Benchmark for TlF3 (Pnma)

Formation energy: calculated: r2SCAN+rVV10 -2.064 eV/atom; PET-MAD-S 1.6 (machine-learned potential) -2.033 eV/atom; DFT (PBEsol) -1.799 eV/atom; r2SCAN meta-GGA -2.006 eV/atom | lab: -136.9 kcal/mol, or -1.484 eV/atom (formation enthalpy, 298 K); -573.2 kJ/mol, or -1.485 eV/atom (formation enthalpy, 298 K)
Volume: calculated: r2SCAN+rVV10 12.21 Å³/atom; r2SCAN meta-GGA 12.52 Å³/atom; DFT (PBEsol) 12.58 Å³/atom; HSE06 hybrid DFT 12.87 Å³/atom; PET-MAD-S 1.6 (machine-learned potential) 12.47 Å³/atom | lab: 12.40 Å³/atom (diffraction); 12.25 Å³/atom (diffraction)
Density: calculated: r2SCAN meta-GGA 8.66 g/cm³; HSE06 hybrid DFT 8.428 g/cm³; r2SCAN+rVV10 8.89 g/cm³ | lab: 8.65 g/cm³ (orthorhombic); 8.7 g/cm³ (293 K)